Nb4Ga2BC (P312, No. 149)
functional: DFT-PBEsol
formation energy from the elements: -0.58 eV atom⁻¹

Cu3ZnAl2 (Imma, No. 74)
functional: DFT-PBEsol
formation energy from the elements: -0.17 eV atom⁻¹

Zn2SbNi3O8 (R-3m, No. 166)
functional: DFT-HSE06
remark: not the ground state
formation energy from the elements: -1.45 eV atom⁻¹

Ge4SSeTe2 (Fmm2, No. 42)
functional: DFT-HSE06
formation energy from the elements: -0.06 eV atom⁻¹

Pt3Te2 (Cmcm, No. 63)
functional: DFT-r2SCAN
formation energy from the elements: -0.08 eV atom⁻¹

LaLuH2O2S2 (Pm, No. 6)
functional: LAK
remark: doubtful: it includes the strain energy of another functional's geometry
formation energy from the elements: -2.29 eV atom⁻¹

antimony selenide (R-3c, No. 167)
functional: DFT-r2SCAN
formation energy from the elements: -0.19 eV atom⁻¹
experimental value: Sb2Se3 (Pnma): formation enthalpy = -128 kJ/mol (at 298.15 K, by direct synthesis calorimetry)

Ti3Rh2In3 (P-62m, No. 189)
functional: DFT-r2SCAN
formation energy from the elements: -0.56 eV atom⁻¹

Cr4Al (I4/m)
functional: LAK
remark: doubtful: it includes the strain energy of another functional's geometry
formation energy from the elements: 0.37 eV atom⁻¹

CaCuFeGe2 (I-4m2, No. 119)
functional: DFT-r2SCAN
remark: not the ground state; doubtful
formation energy from the elements: -0.34 eV atom⁻¹

CuZnTe2 (P3m1, No. 156)
functional: SOGGA
formation energy from the elements: -0.12 eV atom⁻¹

P2S2Te (I4/mmm, No. 139)
functional: DFT (LDA)
remark: doubtful: it includes the strain energy of another functional's geometry
formation energy from the elements: 0.20 eV atom⁻¹

MgNbOsAl (F-43m, No. 216)
functional: PET-OMat-S (machine-learned potential)
formation energy from the elements: -0.30 eV atom⁻¹

Mg2BeCd3Se6 (P3m1, No. 156)
functional: rSCAN
remark: doubtful: it includes the strain energy of another functional's geometry
formation energy from the elements: -0.96 eV atom⁻¹

WTa4C5 (R3m, No. 160)
functional: vdW-DF2
remark: doubtful: it includes the strain energy of another functional's geometry
formation energy from the elements: -0.10 eV atom⁻¹

MgHgS2 (Pmc21)
functional: DFT-HSE06
formation energy from the elements: -0.88 eV atom⁻¹

Lu2Os2O7 pyrochlore
functional: DFT-PBEsol
remark: doubtful: two programs disagree under PBEsol
formation energy from the elements: -2.13 eV atom⁻¹

Fe9Se8 (Fm-3m)
functional: OFR2
remark: doubtful: it includes the strain energy of another functional's geometry
formation energy from the elements: -0.19 eV atom⁻¹

Fe7Ni (Pmmm)
functional: r2SCAN+rVV10
remark: doubtful: it includes the strain energy of another functional's geometry
formation energy from the elements: -0.04 eV atom⁻¹

TiNi5 (C2/m, No. 12)
functional: GAM
formation energy from the elements: -0.21 eV atom⁻¹

PdPtTi2 (Pm)
functional: rMS-RPBEl
remark: doubtful: it includes the strain energy of another functional's geometry
formation energy from the elements: -0.81 eV atom⁻¹

MgLa2SiO6 (R-3, No. 148)
functional: DFT-r2SCAN
formation energy from the elements: -3.50 eV atom⁻¹

RhCu2 (Cmcm, No. 63)
functional: r2SCAN+rVV10
remark: doubtful: it includes the strain energy of another functional's geometry
formation energy from the elements: 0.07 eV atom⁻¹

Na2ScAsSe2S2 (P2/m, No. 10)
functional: DFT-HSE06
formation energy from the elements: -1.16 eV atom⁻¹

C10H6Br2AgI4N2 (P-1)
functional: DFT-r2SCAN
remark: doubtful: it includes the strain energy of another functional's geometry
formation energy from the elements: -0.01 eV atom⁻¹

Cd4ZnSTe4 (Cm)
functional: DFT (LDA)
remark: doubtful: it includes the strain energy of another functional's geometry
formation energy from the elements: -0.40 eV atom⁻¹

Cd2SnSSe2 (P-3m1, No. 164)
functional: AM05
formation energy from the elements: -0.51 eV atom⁻¹

TaVNi4 (Pmmn, No. 59)
functional: DFT-PBEsol
formation energy from the elements: -0.28 eV atom⁻¹

IrCo2AgAl4 (C2/m, No. 12), C2/m order
functional: DFT-PBEsol
formation energy from the elements: -0.49 eV atom⁻¹

FeRuCu2O8 (I-4, No. 82)
functional: DFT-PBEsol
formation energy from the elements: -0.65 eV atom⁻¹

Ru2Ir3Co (Amm2, No. 38)
functional: DFT (LDA)
remark: doubtful: it includes the strain energy of another functional's geometry
formation energy from the elements: 0.01 eV atom⁻¹

CaLa2O4 (Cmcm, No. 63)
functional: DFT-PBEsol
formation energy from the elements: -3.23 eV atom⁻¹